Q: What does CHGNet 0.3.0 (machine-learned potential) give for TaMn2 (space group P63/mmc) (+1.6% biaxial strain in the (0001) plane, other dimensions held)?
A: The elastic strain energy is 7.685 meV/atom and the average in-plane normal stress (+ tensile, − compressive) is 5.662 GPa.

Task: estimate the LDA result for graphite (C) (space group P63/mmc).
Answer: average volume per atom 9 A^3/atom
Measurements on it find a volume of 8.82 Å³/atom (diffraction).

Task: estimate the PBEsol result for orthorhombic MnFe2Co2 (space group Fmmm) (under biaxial strain of +1.5% in the (001) plane).
Answer: average volume per atom 11 A^3/atom

Task: estimate the HSE06@PBE result for InGaAsP (space group Cm) (-2% biaxial strain in the (010) plane).
Answer: calculated smallest valence-to-conduction band gap at the same k-point 0.886 eV